formula & symmetry & system & functional & remark & result & lab value \\
\hline
PbTiO4 & Cmmm & +2.4% biaxial strain in the (001) plane, other dimensions held & PBE & - & calculated smallest direct gap 0.547 eV & - \\
orthorhombic ZnSiO$_3$ & Imm2 & (100)-plane biaxial strain: +2.4% & rigid-ion Morse (force field) & - & E$_{strained}$ − E$_{unstrained}$ 10.94 meV per atom; avg. in-plane stress (+ = tension) 7.586 GPa & - \\
2H-SnS$_2$ & P$\bar{3}$m1 & (0001)-plane biaxial strain: +1.2% & SevenNet-0+D3(BJ) (machine-learned potential) & - & V/N 23.0 Å^3/atom & - \\
rhombohedral ordered Al$_{0.5}$Ga$_{1.5}$O$_3$ & R3 & (0001)-plane biaxial strain: +1% & PBE & - & hole effective mass m$_h$* harmonically averaged over directions 1.644 m_e; E$_{strained}$ − E$_{unstrained}$ 2.758 meV per atom; avg. in-plane stress (+ = tension) 4.467 GPa & - \\
rock-salt ScN & - & (111)-plane biaxial strain: +2% & PBE & - & a 4.566 Å; crystal density 4.116 g/cm3; nearest-neighbor distance averaged over all atoms 2.283 Å; minimum distance from N to its nearest neighbors 2.283 Å; longest N–X distance (X = first-shell neighbor) 2.283 Å; lattice strain Δd/d$_0$ of the (111) planes -0.829 % & unstrained ScN (B1, Fm-3m): density 4.21 g/cm³; unstrained ScN (NaCl type, Fm-3m): a = 4.505 Å \\
rhombohedral Al$_4$C$_3$ & R$\bar{3}$m & (11$\bar{2}$0) biaxial strain, ε$_∥$ = +4.5%, ε$_⊥$ = 0 & PBEsol & - & static dielectric constant κ 22.4 & - \\
orthorhombic FeGe$_2$ & Fmmm & (110)-plane biaxial strain: +2% & rSCAN & - & calculated energy band gap 0.00 eV & unstrained FeGe2 (I4/mcm): band gap 0 eV (metallic, no gap) \\
NbWS$_4$ & - & freestanding sheet, uniaxial ΔL/L$_0$ = +1% along the in-plane direction orthogonal to a shortest lattice vector & PBEsol & - & in-plane lateral strain -0.255 % & - \\
Zr2Fe3Ga & P63/mmc & - & PBEsol & - & density of states N(E) averaged over approximately E$_F$ ± 0.4 eV 0.710 states/eV per atom; spin polarisation near the Fermi level 2.78 %; maximum local spin moment 1.485 μ_B & - \\
monoclinic Na$_2$CO$_3$ & C2/m & - & r2SCAN & - & min. optical phonon freq. at Γ (imag. as negative) -57.64 cm⁻¹; mean electronic dielectric constant ε$_∞$ 2.273; orientationally averaged refractive index in the long-wavelength limit 1.508 & refractive index 1.535 (powder) \\
trigonal W$_3$MoS$_4$Se$_4$ & P3m1 & - & PBEsol & - & m$_e$* 0.53 m_e & - \\
rock-salt AgBr & - & - & GW (G₀W₀@PBE) & - & calculated energy band gap 1.84 eV & band gap 2.5 eV (powder, UV-vis diffuse reflectance) \\
orthorhombic Ag$_2$ZnSnS$_4$ & Pmn2$_1$ & - & r2SCAN & - & crystal density 4.772 g/cm3; nearest-neighbor distance averaged over all atoms 2.395 Å; a 7.719 Å; length of lattice vector b 7.168 Å; lattice parameter c 6.642 Å; shortest Sn–X distance (X any atom) 2.403 Å & Ag2ZnSnS4 (pirquitasite, I-4): density 4.822 g/cm³ (X-ray density, natural mineral) \\
trigonal ZrCr$_2$MoN$_4$ & P3m1 & - & PET-OMat-S (machine-learned potential) & not the ground state & elastic stiffness c44 202.0 GPa; VRH Poisson's ratio 0.231; aggregate compressional wave velocity V$_P$ 7.738 km/s; transverse sound velocity v$_t$ of the polycrystalline aggregate 4.578 km/s; θ$_D$^el 701.9 K & - \\
rhombohedral ReTe$_2$ & R3m & - & LDA & - & V/N 24.3 Å^3/atom & - \\
rhombohedral NaBiRu$_2$O$_6$ & R3 & - & MACE-MPA-0 (machine-learned potential) & - & min. optical phonon freq. at Γ (imag. as negative) 106.6 cm⁻¹ & - \\
Ba2LaRuO6 & P-1 & +1% uniaxial strain along [100] & SevenNet-0 (machine-learned potential) & doubtful & E$_{strained}$ − E$_{unstrained}$ 0.002 meV per atom; σ (uniaxial, tension positive) 0.035 GPa & - \\
tetragonal Mn$_3$IrC & P$\bar{4}$m2 & with the lattice vectors of Mn$_3$IrN & PBE & - & magnetization M 0.00 μB/atom & - \\
ZnSnF6 & Pm & -1.5% biaxial strain in the (100) plane & PBE & - & E$_{strained}$ − E$_{unstrained}$ 2.474 meV per atom; avg. in-plane stress (+ = tension) -1.934 GPa & - \\
tetragonal CuI$_2$ & P4/mmm & - & r2SCAN+D4 & - & average v$_F$ 6.249 10⁵ m/s & - \\
orthorhombic ZrFe$_6$Al$_6$ & Immm & - & PBE & - & ΔH$_f$ -0.40 eV atom⁻¹ & - \\
orthorhombic CoNbSi$_2$ & Pmmm & - & r2SCAN & - & calculated energy band gap 0.00 eV & - \\
LiF$_2$ & - & freestanding sheet & r2SCAN & - & electron work function 10.28 eV & - \\
baddeleyite-type HfO$_2$ & - & (100) biaxial strain, ε$_∥$ = -1.5%, ε$_⊥$ = 0 & LDA (VWN) & doubtful & hole effective mass m$_h$* harmonically averaged over directions 2.546 m_e & - \\